ferroelectric LiNbO3 [R3c] / DFT (LDA) (remark: doubtful) / CBM effective mass 1.32 m₀
RuZrTiN3 [P3m1] / DFT-PBEsol / computed band gap 0.00 eV
CdZrCSe [P3m1], uniaxial [0001] strain of -2% / DFT-HSE06 / computed band gap 1.59 eV
Rb2TlFeF6 [Fm-3m] / DFT-r2SCAN / highest spin moment of any atom 4.270 μ_B
Pb2CGe [P-4m2] / rev-vdW-DF2 / lowest zone-centre optic mode frequency (negative when imaginary) 40.51 cm^-1
CaFe2O4 [I41/amd] / PET-OMat-S (machine-learned potential) (remark: doubtful: it relaxed to a cell whose proportions differ from the given one's by over 8%) / volume 12.5 Å³ per atom
ordered SnS0.5Se0.5 [Amm2] / rev-vdW-DF2 / CBM effective mass 0.19 m₀
ordered ZnSe0.5S0.25Te0.25 [Pm], +1.5% biaxial (010) strain at constant perpendicular cell length / DFT-PBE / mh* (harmonic average over directions) 0.238 m₀
Pb2BiNbO6 [P4/mmm] / DFT-PBEsol / near-Fermi-level density of states (DOS, window half-width ≈ 0.2 eV) 0.193 states/eV per atom
cubic BaZrO3 [Pm-3m], -2.4% uniaxial strain along [110], other dimensions held / DFT-r2SCAN / computed direct gap Eg,dir 3.798 eV; vs experimental value: unstrained BaZrO3 (cubic perovskite, Pm-3m): smallest direct gap = 4.89 eV (UV-visible transmittance)
In7P6As [R3m] / PET-OMat-S (machine-learned potential) / B0 57 GPa
Ba3Au2 [R-3], biaxially strained by +1% in the (0001) plane / DFT-PBEsol / lattice strain perpendicular to the (0001) planes -0.999 %
ordered WSe0.5Te1.5 [P3m1], biaxially strained by -2.4% in the (0001) plane / DFT-PBE / computed band gap 0.67 eV
CaMgSi2O6 diopside, +2% biaxial (001) strain at constant perpendicular cell length / DFT-PBEsol / mh* (harmonic average over directions) 1.937 m₀ / elastic strain energy 6.015 meV per atom / mean in-plane stress (negative in compression) 4.568 GPa
MoSi2-type Hf2Cu [I4/mmm] / DFT-r2SCAN / cell length a 3.155 Å / c-axis lattice parameter 11.17 Å / ρ_calc 12.56 g/cc / average nearest-neighbour interatomic distance 2.832 Å; vs experimental value: a = 3.17, c = 11.133 Å (MoSi2 type)
Pb3ZrTi2O9 [Pm] / MACE-MPA-0+D3(BJ) (machine-learned potential) / lowest zone-centre optic mode frequency (negative when imaginary) 28.62 cm^-1
ordered Sn0.5Si0.5O2 [Cmmm], uniaxial [100] strain of +0.5% / DFT-PBE / volume 10.3 Å³ per atom
K4CdAs2 [R-3m], on the lattice of K4ZnAs2 / DFT-PBE / computed band gap 0.72 eV
Li2MnFeO4 [I-4m2] / DFT-PBE / net magnetic moment μ 1.00 μB per atom
AgCu2In [F-43m] / RPBE / computed band gap 0.00 eV
Pt3Au [Pm-3m] / DFT-r2SCAN / near-Fermi-level density of states (DOS, window half-width ≈ 0.2 eV) 0.982 states/eV per atom
rutile-type FeF2 / MS2 / computed band gap 1.46 eV
Al3As2Sb [P2/m] / PET-MAD-S 1.6 (machine-learned potential) (remark: without LO-TO splitting) / highest phonon wavenumber at q = 0 (without LO–TO splitting) 310 cm^-1
Ba3TaTi2O9 [P4/mmm], +2% axial strain along [110] at fixed cross-section / DFT-PBE / near-Fermi-level density of states (DOS, window half-width ≈ 0.4 eV) 0.190 states/eV per atom / spin polarization near the Fermi level 22.12 % / elastic strain energy 4.587 meV per atom / uniaxial stress (tension positive) 5.714 GPa